* CrBiO3 (Pm-3m): WC (remark: not the ground state) density of states within about 0.2 eV of the Fermi level 0.202 states/eV per atom, spin polarisation near the Fermi level 66.04 %, largest spin moment on one atom 2.170 μB [lab value: CrBiO3 (monoclinic distorted perovskite, C2/c): ordered moment 2.55 μB (powder, for Cr, neutron diffraction)]